1. Ac3PbC in Pm-3m: r²SCAN bulk modulus 53 GPa
2. LiYSiO4 in P21/c: r²SCAN volume 12 Å³ per atom
3. Cs4HfO4 (100) in P21/c: r²SCAN ionization potential 2.8 eV
4. CuMnTeO6 in Pc: r2SCAN+U shear modulus 86 GPa, Young's modulus 225 GPa
5. Hf3W2MoB4 in Amm2: r²SCAN shear modulus 175 GPa, Young's modulus 425 GPa
6. Sc6MgRu5 in Immm: isotropic Eliashberg theory in r2SCAN superconducting temperature by isotropic Eliashberg theory 0.0 K
7. C49 hafnium disilicide: r²SCAN volume 16 Å³ per atom [lab value: volume = 16.23 Å³/atom (diffraction)]
8. Sr2CaRh in Pnma: r2SCAN+rVV10 bulk modulus 27 GPa
9. orthorhombic lithium indium selenide: G₀W₀@r2SCAN (with r2SCAN's spin-orbit coupling added) calculated least direct gap by G0W0 with spin-orbit coupling 3.05 eV, calculated excess of the least direct gap over the band gap by G0W0 with spin-orbit coupling 0.00 eV
10. HfNbO4 in I41md: r²SCAN bulk modulus 231 GPa
11. Zr3Au2Al in Fd-3m: r²SCAN plasma energy in r2SCAN 1.86 eV, resistivity at 300 K of a square wire 8 nm wide in r2SCAN 238.9 μΩ cm, phonon-limited resistivity at 77 K by Ziman's formula in r2SCAN 39.83 μΩ cm, Drude lifetime of the electrons at 300 K 7.01 fs, rise of the phonon-limited resistivity with temperature at 300 K in r2SCAN 0.348 % per K, ratio of the highest to the lowest resistivity by direction in r2SCAN 1.00
12. Tl2CdSiTe4 in I-42m: r2SCAN+rVV10 bulk modulus 28 GPa
13. Ba3(AsO4)2 in R-3m: r2SCAN's bands fitted to HSE06's (with spin-orbit coupling) band gap of the bands used, in HSE06 with spin-orbit coupling 6.31 eV
14. Ag2MgSiS4 in Pc: r²SCAN electronic permittivity 5.22
15. YCuTe2 in P2/m: r2SCAN+rVV10 energy of formation -1.1 eV per atom
16. ZrGa3 in I4/mmm: r²SCAN volume 17 Å³ per atom [lab value: volume = 17.21 Å³/atom (diffraction)]
17. Na2C2O4 (sodium oxalate) in P21/c: r²SCAN density 2.39 g/cm³, energy above competing phases 22 meV/atom, cohesive energy 5.24 eV/atom
18. Ac2Hg2Sn3 in C2/m: r²SCAN energy of formation -0.6 eV per atom
19. HoAu3Al7 (11-20) in R-3c: r2SCAN+rVV10 surface energy 1.6 J/m²
20. Sr2CuTeO6 in I4/m: Boltzmann equation in r2SCAN+U share of the lattice thermal conductivity that is tunnelling between modes at 300 K by the Boltzmann equation in r2SCAN+U 12.56 %, mean width of the phonons, as a share of their frequency, at 300 K by the Boltzmann equation in r2SCAN+U 4.03 %
21. AgGaTeSe in I212121: HSE06 net moment 0.0 μB per atom
22. C14 Nb2Co3Si: r²SCAN shear modulus 121 GPa, Young's modulus 305 GPa
23. Hg4CdAs2I4 in P21: HSE06 calculated least direct gap 1.63 eV, calculated band gap with spin-orbit coupling 1.48 eV
24. SiSe2 (silicon diselenide) in I-42d: a calculation of effective masses (r2SCAN on HSE06+D3's structure, without spin-orbit coupling) holes' distance to the next band at their edge 0.36 eV